{"formula": "AlAsS", "sg": "P213", "xc": "r²SCAN+rVV10", "calculated band gap [eV]": 1.58}
{"formula": "Mg2GaSbTe2", "sg": "P3m1", "xc": "G0W0 with spin-orbit coupling", "calculated band gap [eV]": 1.09}
{"formula": "Ca2TiSnSi2O10", "sg": "P-1", "xc": "hybrid DFT (HSE06)", "calculated band gap [eV]": 5.11}
{"formula": "ordered Ta0.25Nb0.75BO4", "sg": "P-4m2", "xc": "hybrid DFT (HSE06)", "calculated band gap [eV]": 4.44}
{"formula": "GaN", "sg": "Fm-3c", "case": "start: r²SCAN", "xc": "GW (G₀W₀@r²SCAN)", "calculated band gap [eV]": 3.67, "lab value": "GaN (P63mc): band gap = 3.44 eV (direct)"}
{"formula": "BeCl2", "sg": "P4_2/nmc", "xc": "hybrid DFT (HSE06)", "calculated band gap [eV]": 7.03}
{"formula": "ordered Mg0.75Cd0.25Sb", "sg": "P2_1", "xc": "hybrid DFT (HSE06)", "calculated band gap [eV]": 1.06}
{"formula": "Mg3AsP", "sg": "P3m1", "xc": "hybrid DFT (HSE06)", "calculated band gap [eV]": 1.70}
{"formula": "InN", "sg": "P42/mnm", "xc": "hybrid DFT (HSE06)", "calculated band gap [eV]": 0.78, "lab value": "InN (phase not stated): band gap = 0.7 eV (approximate, revised value)"}
{"formula": "Cu2ZnTiSe4", "sg": "P-42m", "xc": "hybrid DFT (HSE06)", "calculated band gap [eV]": 1.74}
{"formula": "Ta2Nb2In", "sg": "I4/mmm", "xc": "DFT (r2SCAN)", "calculated band gap [eV]": 0.00}
{"formula": "wurtzite BeTe", "xc": "HSEsol", "calculated band gap [eV]": 2.80, "lab value": "BeTe (F-43m): band gap = 2.8 eV"}
{"formula": "KCuHgSiTe4", "sg": "P3_1", "xc": "hybrid DFT (HSE06)", "calculated band gap [eV]": 1.18}
{"formula": "OsGe", "sg": "Pnma", "xc": "DFT (r2SCAN)", "calculated band gap [eV]": 0.00}
{"formula": "LaGaO", "sg": "Cmcm", "xc": "DFT (r2SCAN)", "calculated band gap [eV]": 0.00}
{"formula": "K3AgAl4O8", "sg": "P2_1", "xc": "r²SCAN+rVV10", "calculated band gap [eV]": 2.68}
{"formula": "CsSrI3", "sg": "Cmcm", "xc": "hybrid DFT (HSE06)", "calculated band gap [eV]": 4.84}
{"formula": "TlTaS3", "sg": "Pnma", "xc": "hybrid DFT (HSE06)", "calculated band gap [eV]": 0.92, "lab value": "optical gap = 0.78 eV (at an unstated temperature)"}
{"formula": "BiZn(OH)Te2·3H2O", "sg": "Cm", "xc": "optB86b-vdW", "calculated band gap [eV]": 1.13}
{"formula": "LaYO2(O2)", "sg": "Cm", "xc": "hybrid DFT (HSE06)", "calculated band gap [eV]": 5.52}
{"formula": "Ba4Ga10Sn13", "sg": "I-43m", "xc": "DFT (r2SCAN)", "calculated band gap [eV]": 0.00}
{"formula": "ordered Ge0.5Si0.5Se2", "sg": "I-4", "xc": "r²SCAN+rVV10", "calculated band gap [eV]": 1.76}
{"formula": "ε-Bi2O3", "xc": "DD-RSH-CAM with spin-orbit coupling", "calculated band gap [eV]": 3.76, "lab value": "Bi2O3 (phase not stated): band gap = 2.8 eV (300 K, direct)"}
{"formula": "Ti2NbWC4", "sg": "P2/m", "xc": "DFT (r2SCAN)", "calculated band gap [eV]": 0.00}